First-principles data

1. TaNiCu (P-6m2, No. 187), (11-20) surface, 6.2-Å-thick slab: PBEsol surface energy 2.73 J/m2
2. Al$_{3}$As$_{2}$Sb (P6$_{3}$mc, No. 186), (10-10) surface, 3.6-Å-thick slab: r²SCAN+rVV10 electron affinity 3.16 eV
3. CuMn$_{2}$Sn$_{2}$ (Pmma, No. 51): r2SCAN lattice constant a 5.402 Å, lattice constant b 4.328 Å, lattice constant c 7.592 Å
4. Li$_{2}$UN$_{2}$ (P-3m1, No. 164), (11-20) surface, 3.4-Å-thick slab: PBEsol surface energy 1.17 J/m2
5. MgFe$_{6}$Ge$_{6}$ (P6/mmm, No. 191): r2SCAN density of states within about 0.4 eV of the Fermi level 0.452 states/eV per atom, spin polarisation near the Fermi level -18.43 %, largest spin moment on one atom 2.452 μB [lab value: ordered moment = 1.59 μB (for Fe, powder neutron diffraction)]
6. NbVW$_{2}$ (F-43m, No. 216): HSE06 bulk modulus 259 GPa
7. ordered Ir$_{2}$Te$_{1.25}$S$_{1.75}$ (P1, No. 1): PBEsol mean distance from Te to its 4 nearest neighbours 2.575 Å
8. FeCo2Ni2 (R-3m): PBEsol lattice constant a 2.457 Å, lattice constant c 30.23 Å, density 9.178 g/cm³, mean distance to the nearest neighbour 2.439 Å, shortest distance between two atoms 2.413 Å
9. Pd$_{7}$In (I4/mmm, No. 139), (100) surface, 5.9-Å-thick slab: HSE06 (remark: doubtful: it includes the strain energy of another functional's geometry) surface energy 1.46 J/m2
10. WNi$_{3}$Zn$_{2}$ (P4/mmm, No. 123), (101) surface, 7.7-Å-thick slab: PBEsol density of states within about 0.2 eV of the Fermi level 0.616 states/eV per atom
11. Mg$_{2}$RhSi (P6$_{3}$/mmc, No. 194), neutral Rh monovacancy (V$_{Rh}$), supercell size: 32 atoms, reference: pure elements: optB86b-vdW (remark: doubtful: it includes the strain energy of another functional's geometry) formation energy 3.48 eV
12. Rb$_{2}$KOCl (Cmcm, No. 63), neutral Li in an interstitial position (Li$_{i}$), supercell size: 30 atoms, reference: pure elements: PBEsol formation energy 0.22 eV
13. uranyl difluoride (UO$_{2}$F$_{2}$) (R-3m, No. 166), N incorporated on the O sublattice (N$_{O}$), substitution level 1/14: r²SCAN+D3(BJ) net spin moment of the cell 1 μB, largest spin moment on one atom 0.497 μB
14. Mg4Au2Ag3 (P-3m1): r2SCAN lattice constant a 4.608 Å, lattice constant c 8.679 Å
15. Hf5ZrN5 (C2/m), neutral Hf vacancy (site 1 of 3), 44-atom cell: r2SCAN density of states within about 0.4 eV of the Fermi level 0.307 states/eV per atom
16. Sc$_{3}$Ru$_{2}$Al (P4/mmm, No. 123), (101) surface, 12.3-Å-thick slab: HLE17 work function 4.05 eV
17. IrAg$_{2}$Zn$_{5}$ (C2/m, No. 12): HSE06 density of states within about 0.4 eV of the Fermi level 0.233 states/eV per atom
18. ordered Ge$_{0.2}$Si$_{0.8}$C (C2, No. 5), neutral C-on-Si antisite defect (C$_{Si}$) (3-fold site), cell size N$_{atoms}$ = 40: GFN1-xTB (tight binding) computed widest gap near the Fermi level 0.664 eV, computed gap between filled and empty levels 0.664 eV
19. HfTaSi, (100)-oriented film, around 11 Å in thickness, indices relative to the ordered structure's axes, outermost Ta exchanged for Nb: PBEsol mean distance to the nearest neighbour 2.678 Å, height between the outermost atoms 9.584 Å, distance from a replaced site to the nearest atom of the rest of the film 2.683 Å
20. RuPtO$_{4}$ (P2$_{1}$/c, No. 14), (010) surface, 6.7-Å-thick slab: r²SCAN+SOC density of states within about 0.2 eV of the Fermi level 0.760 states/eV per atom
21. Pd$_{3}$Se$_{4}$ (R-3m, No. 166), P incorporated on the Se sublattice (P$_{Se}$) (site 1 of 2), substitution level 1/16: r²SCAN+D3(BJ) substitution energy 0.76 eV
22. Ge$_{6}$Si$_{5}$C (Pmm2, No. 25): MS-PBEl density of states within about 0.4 eV of the Fermi level 0.060 states/eV per atom
23. stannite Cu$_{2}$CdSiTe$_{4}$, Mn incorporated on the Cu sublattice (Mn$_{Cu}$), substitution level 1/8: r2SCAN substitution energy 0.24 eV
24. Cs3PdH5 (P4/mbm), neutral Cs vacancy (10-fold site), 36-atom cell: mBEEF largest spin moment on one atom 0.080 μB
25. Al$_{2}$BP$_{2}$As (I-4m2, No. 119): PBEsol elastic constant C13 68.26 GPa, elastic constant C33 184.6 GPa, elastic constant C44 60.14 GPa, Poisson's ratio (Hill average) 0.268, Vickers hardness (empirical estimate) 8.068 GPa, longitudinal speed of sound in a polycrystal 7.363 km/s
26. Zn$_{5}$SSe$_{3}$Te (Cm, No. 8), neutral Te self-interstitial (Te$_{i}$), supercell size: 30 atoms, reference: pure elements: r2SCAN formation energy 2.94 eV
27. Sc$_{2}$PSe (R-3m, No. 166): PBEsol volume 18.9 Å³/atom
28. MgPt$_{2}$Si$_{2}$ (C2/m, No. 12), (100) surface, 9.9-Å-thick slab: r²SCAN+SOC density of states within about 0.2 eV of the Fermi level 0.264 states/eV per atom
29. Zn2SSe (Pmm2), P substituting for S (site 1 of 3), 1 in 6: PET-MAD-S 1.6+D3(BJ) (machine-learned potential) substitution energy 2.31 eV
30. Pb$_{4}$SnSTe$_{4}$ (Cm, No. 8): r2SCAN (remark: doubtful) electron effective mass 0.14 m_e
31. Y$_{2}$NiP (Amm2, No. 38), (110) surface, 8.3-Å-thick slab: PBEsol+DMFT largest lasting moment of a d shell in the paramagnet 0.044 μB, largest instantaneous moment of a d shell 1.022 μB, mass enhancement of the quasiparticles 1.062
32. In$_{3}$Ga$_{3}$P$_{4}$As$_{2}$ (Pmm2, No. 25), neutral In monovacancy (V$_{In}$) (next to 2 As and 2 P), supercell size: 24 atoms, reference: pure elements: MACE-MPA-0 (machine-learned potential) formation energy 2.13 eV